At the GGA-PBEsol level, Cd8S7O (space group P3m1) shows a density of 5.015 g/cm³, a mean distance to the nearest neighbour of 2.419 Å, a lattice constant a of 8.128 Å, a lattice constant c of 6.596 Å, a mean distance from S to its 4 nearest neighbours of 2.524 Å and a mean distance from O to its 4 nearest neighbours of 2.241 Å. At the GW (G₀W₀@HSE06) level, FePS (space group P21/c) shows a calculated smallest direct gap of 1.436 eV. According to HSE06+D3, BiTeBr (space group P2_1/m, no. 11) has a lattice constant a of 7.336 Å, a lattice constant b of 4.281 Å, a lattice constant c of 7.501 Å, a density of 6.283 g/cm³, a mean distance to the nearest neighbour of 3.033 Å and a β of the conventional cell of 110.9 °. Measurements on BiTeBr (P3m1) find a density of 6.65 g/cm³ (experimental density). At the HSE06+D3(BJ) level, 3R-MoSe2 (space group R3m, no. 160) shows a calculated smallest direct gap of 1.916 eV. Experiment gives MoSe2 (P63/mmc) a smallest direct gap of 1.55 eV (single crystal, 300 K, A exciton transition energy, exciton binding not added, piezoreflectance). According to PET-OMat-S+D3(BJ) (machine-learned potential), Al3As2Sb (space group I-4m2, no. 119) ((110) in-plane biaxial strain of +1.5%) has a mean lattice thermal conductivity at 300 K of 34.26 W/(m K), a lattice thermal conductivity across the c axis at 300 K of 39.07 W/(m K) and a mean lattice thermal conductivity at 300 K with a single isotope of each element of 34.67 W/(m K). At the GGA-PBEsol level, Ca2OTe (space group P4/nmm, no. 129) shows an elastic constant C33 of 104.5 GPa, an elastic constant C44 of 19.64 GPa and a Poisson's ratio (Hill average) of 0.345. At the GGA-PBEsol level, MgBeGe2As4 (space group I-42m, no. 121) shows a formation energy of -0.15 eV per atom. According to HSE, Hf3GeSn2 (space group P3m1, no. 156) (remark: doubtful: the cell is unstable against strain in DFT) has an elastic constant C11 of 90.83 GPa, an elastic constant C12 of 57.68 GPa, an elastic constant C13 of 74.83 GPa, an elastic constant C33 of 176.8 GPa and an elastic constant C44 of -426.6 GPa. At the PBEsol+SOC level, AlLaCl6 (space group Fm-3m, no. 225) shows a lowest optical phonon at the zone centre (negative if imaginary) of -41.43 cm⁻¹. According to GGA-PBEsol, PbCs2BrI3 (space group Immm, no. 71) (remark: without LO-TO splitting) has a highest zone-center phonon of 108 cm⁻¹. According to rVV10, HfTi4S4Se6 (space group P3m1) has a density of states within about 0.4 eV of the Fermi level of 0.390 states/eV per atom, a shear modulus (Hill average) of 23.01 GPa, a Young's modulus (Hill average) of 57.33 GPa, an elastic constant C11 of 111.9 GPa, an elastic constant C12 of 25.45 GPa and an elastic constant C13 of 16.32 GPa. At the r²SCAN level, SnLaAl (space group I4/mmm, no. 139) shows a density of 5.873 g/cm³, a mean distance to the nearest neighbour of 3.113 Å, a lattice constant a of 4.554 Å, a lattice constant c of 15.52 Å and a mean distance from the Al site to its 12 nearest neighbours of 3.182 Å. According to HSE, PbSnGa2Sr3 (space group Imm2, no. 44) (remark: without LO-TO splitting) has a highest zone-center phonon of 252 cm⁻¹. At the r²SCAN+D4 level, InRbO2 (space group R-3m, no. 166) (constrained to the KInO2 lattice) (remark: without LO-TO splitting) shows a highest zone-center phonon of 520 cm⁻¹. At the GGA-PBEsol level, Pt2NbTaLa (space group I-4m2, no. 119) (remark: without LO-TO splitting) shows a highest zone-center phonon of 174 cm⁻¹. At the r²SCAN level, ScPdGaAl4 (space group P4/mmm) shows a density of states within about 0.2 eV of the Fermi level of 0.282 states/eV per atom. At the HSE level, CdMgSe2 (space group P4/mmm, no. 123) shows a formation energy of -0.99 eV per atom. At the r²SCAN level, AgCu3Nb2 (space group P-6m2, no. 187) shows a density of 9.262 g/cm³, a mean distance to the nearest neighbour of 2.537 Å, a lattice constant a of 4.381 Å, a lattice constant c of 5.225 Å, a mean distance from Cu to its 11 nearest neighbours of 2.715 Å and a mean distance from Ag to its 11 nearest neighbours of 2.725 Å. According to GGA-PBEsol, K2SF6 (space group Fm-3m, no. 225) has a volume of 15.4 Å³ per atom. At the r²SCAN+D3(BJ) level, AlInO3 (space group Cmc2_1, no. 36) shows a hole mass (harmonic mean over directions) of 1.750 m_e. According to GGA-PBEsol, Sb2Te2Se (space group P21/m) has a bulk modulus of 35 GPa. Experimentally, Sb2Te2Se (R-3m) has a bulk modulus of 44 GPa (powder, high-pressure X-ray diffraction). According to HSE, RhYC2 (space group Amm2, no. 38) (uniaxial strain ε = -2% along [010]) has a calculated band gap of 0.00 eV. According to r²SCAN, CdMgSr10 (space group I4/mmm, no. 139) has a lowest optical phonon at the zone centre (negative if imaginary) of 36.34 cm⁻¹. According to PET-OMat-S (machine-learned potential), NiCo3 (space group Pm-3m) has a lowest optical phonon at the zone centre (negative if imaginary) of 175.3 cm⁻¹.